First-principles data

| Compound | Symmetry | Case | Method | Remark | Result | measured |
|---|---|---|---|---|---|---|
| Ti3Rh2Pt2 | C2/m, no. 12 | - | r2SCAN meta-GGA | - | density of states within about 0.2 eV of the Fermi level 0.713 states/eV per atom | - |
| Li2BaSrBi2 | P-3m1, no. 164 | - | DFT (PBEsol) | - | hole mass (harmonic mean over directions) 0.100 m_e; shear modulus (Hill average) 23.79 GPa; Young's modulus (Hill average) 56.68 GPa; elastic constant C11 70.66 GPa; elastic constant C12 11.83 GPa | - |
| Ag5Al2(110) surface | I4/mmm, no. 139 | 4.3 Å film | PET-MAD-S 1.6 (machine-learned potential) | - | surface energy 1.00 J/m2 | - |
| Na2In2GeSe6 | Cc | - | r²SCAN+D3(BJ)-ATM | - | calculated widest gap near the Fermi level 1.895 eV; calculated gap between filled and empty levels 1.895 eV | band gap 2.47 eV (monoclinic) |
| Li2BaGeO4(100) surface | I-42m, no. 121 | 5.4 Å film | HSE06 hybrid DFT | - | electron affinity 2.17 eV | - |
| Sb4As2TeS3 | Cm | - | PET-OMat-S (machine-learned potential) | doubtful: it includes the strain energy of another functional's geometry | formation energy -0.12 eV/atom | - |
| VCoSi | Pnma, no. 62 | - | DFT (PBEsol) | - | volume 11.7 Å³/atom | volume 12.23 Å³/atom (293 K, diffraction) |
| Sr2ZnNBi(010) surface | P21/m, no. 11 | 8.4 Å film | r²SCAN+D3(BJ)-ATM | - | ionization energy 3.61 eV | - |